| formula | symmetry | case | measured | method | remark | result |
|---|---|---|---|---|---|---|
| Ba₂BiTaO₆ | R3̄ | external pressure of 6 GPa | Ba2BiTaO6 (R-3): band gap = 3.2 eV (film, 40 nm, optical absorption) | rSCAN | - | theoretical lowest direct band-gap energy E_dir 2.784 eV |
| C8H8BrNO2 | P21 | - | - | rVV10 | - | theoretical lowest direct band-gap energy E_dir 2.474 eV |
| MnAlSi | Pnma | - | - | LDA | - | theoretical lowest direct band-gap energy E_dir 0.716 eV |
| AgSbS₁₆F₆ | C2/c | external pressure of 2 GPa | - | HSE06+D3(BJ) | - | theoretical lowest direct band-gap energy E_dir 3.511 eV; orientationally averaged effective hole mass (harmonic average) 2.031 m_0 |
| Zn₄SbP₃I₄ | Cm | - | - | GAM | doubtful: the gap is so narrow that the bands may be crossed or inverted | theoretical lowest direct band-gap energy E_dir 0.040 eV |
| Sr3Mg2Ag2Sb4 | P-3m1 | - | - | HSE06 | - | theoretical lowest direct band-gap energy E_dir 1.253 eV |
| Na2InBiI6 | R3 | -0.5% biaxial strain in the (0001) plane | - | B3PW91 | - | theoretical lowest direct band-gap energy E_dir 2.651 eV |
| UBi₂O₆ | P3̄m1 | - | - | DD-RSH-CAM | - | theoretical lowest direct band-gap energy E_dir 3.575 eV |
| P | R-3m | - | P (orthorhombic black phosphorus (A17), Cmce): band gap = 0.35 eV | r2SCAN+D3(BJ) | - | theoretical lowest direct band-gap energy E_dir 3.019 eV |
| ordered Ba₀.₇₅Ca₀.₂₅Se | P4/mmm | - | - | WC | - | theoretical lowest direct band-gap energy E_dir 1.821 eV |
| CO2 | Pbcn | - | - | PBEsol+D3(BJ) | - | theoretical lowest direct band-gap energy E_dir 6.601 eV |
| In₂SnF₆ | C2/m | - | - | RS-DDH | - | theoretical lowest direct band-gap energy E_dir 3.896 eV; median optical transition energy 7.043 eV |
| InGa₆Sb₇ | R3 | - | - | HSE06 | - | theoretical lowest direct band-gap energy E_dir 0.632 eV; orientationally averaged effective hole mass (harmonic average) 0.074 m_0 |
| ST12 germanium | - | -0.5% (001) biaxial strain | - | HSE06 | - | theoretical lowest direct band-gap energy E_dir 1.048 eV |
| Ba₃Sc₂Cu₂O₅S₂ | I4/mmm | - | band gap = 3.27 eV (powder, diffuse reflectance) | vdW-DF-cx | - | theoretical lowest direct band-gap energy E_dir 1.913 eV |
| NaYbSe2 | P63/mmc | - | - | HSE06 | 4f levels left out | theoretical lowest direct band-gap energy E_dir 3.461 eV; orientationally averaged effective hole mass (harmonic average) 0.433 m_0 |
| C₆H₂B₂Cl₂O₄ | P1̄ | - | - | HSE06+D3(BJ) | - | theoretical lowest direct band-gap energy E_dir 4.628 eV |
| FeSi-type RuGe | - | uniaxial strain ε = +0.75% along [001] | unstrained RuGe (B20 cubic, P213): band gap = 0.15 eV (ceramic, electrical resistivity) | HSE06 | doubtful | theoretical lowest direct band-gap energy E_dir 0.660 eV |
| CaCuO₂ | Cmmm | (010)-plane biaxial strain: +3%, cell clamped out of plane | - | HISS | doubtful | theoretical lowest direct band-gap energy E_dir 0.440 eV |
| Mg₂AgAuS₄ | Cmmm | - | - | MS1 | - | theoretical lowest direct band-gap energy E_dir 0.633 eV |
| Rb₅AgO₂S | P4/mmm | - | - | AM05 | - | theoretical lowest direct band-gap energy E_dir 1.464 eV |
| LaAg₅Se₄ | C2/m | - | - | HSE06 | - | theoretical lowest direct band-gap energy E_dir 0.579 eV |
| NaGaSe₂ | Ibam | - | - | SCAN | - | theoretical lowest direct band-gap energy E_dir 2.153 eV |
| C₄H₆N₄O₃Se₂ | P1̄ | external pressure of 1 GPa | - | DD-RSH-CAM | - | theoretical lowest direct band-gap energy E_dir 5.920 eV |